Simulation summary

We ran rigid-ion Morse (force field) on Ba2ZrTiO6 [Fm-3m] (+1% biaxial strain in the (001) plane) and found that its strain energy per atom is 2.235 meV atom⁻¹ and its direction-averaged in-plane stress σ_ip (positive for tension) is 2.562 GPa.

When ScYAl2O6 [Imm2] is calculated with GW (G₀W₀@PBE), the calculated direct band gap is 6.126 eV.

We ran GGA-PBEsol on WTiN2 [P-3m1] and found that its volume is 9.7 A^3/atom.

We ran PBE0@PBE on MgZn5O6 [R3] and found that its calculated electronic band gap is 3.72 eV.

When FeSi-type ruthenium monosilicide [P2_13] is calculated with HSE (remark: doubtful: the step to a band edge, which was taken from another method's bands, may not hold here), the calculated direct band gap is 0.715 eV. Measurements on it find a band gap of 0.31 eV (activated resistivity).

When Hg2ZnS2Se [P3m1] (using the Cd2ZnS2Se cell parameters) is calculated with PET-OMAD-S (machine-learned potential), the G_H is 17.64 GPa, the E_Hill is 48.33 GPa, the stiffness matrix element C11 is 84.54 GPa, the stiffness matrix element C12 is 45.80 GPa, the stiffness matrix element C13 is 47.86 GPa and the stiffness matrix element C33 is 112.3 GPa.

We ran PBE+D3 on B2PN [P-4m2] and found that its calculated direct band gap is 0.532 eV.

We ran SevenNet-0 (machine-learned potential) on AuYSe2 [P3m1] (remark: doubtful: it relaxed to a cell whose proportions differ from the given one's by over 8%) and found that its G_H is 7.64 GPa, its E_Hill is 20.67 GPa, its stiffness matrix element C11 is 58.13 GPa, its stiffness matrix element C12 is 34.62 GPa, its stiffness matrix element C13 is 8.18 GPa and its stiffness matrix element C33 is 24.71 GPa.

We ran PBE0 on Ca2AlTaO6 [P4/mmm] (on the lattice of Pb2AlTaO6) and found that its calculated electronic band gap is 3.75 eV.

We ran GGA-PBE on wurtzite mercury telluride (using the CdTe cell parameters) and found that its average nearest-neighbor distance is 2.870 angstrom and its mean Hg-site bond distance (CN = 4) is 2.871 angstrom.

When rhombohedral barium titanate (biaxially strained by +2% in the (0001) plane) is calculated with revPBE, the strain energy per atom is 7.463 meV atom⁻¹ and the direction-averaged in-plane stress σ_ip (positive for tension) is 4.264 GPa.

We ran RPBE+U on Sr2ZrTiO6 [P4/mbm] (remark: doubtful) and found that its electron band mass is 0.75 mₑ.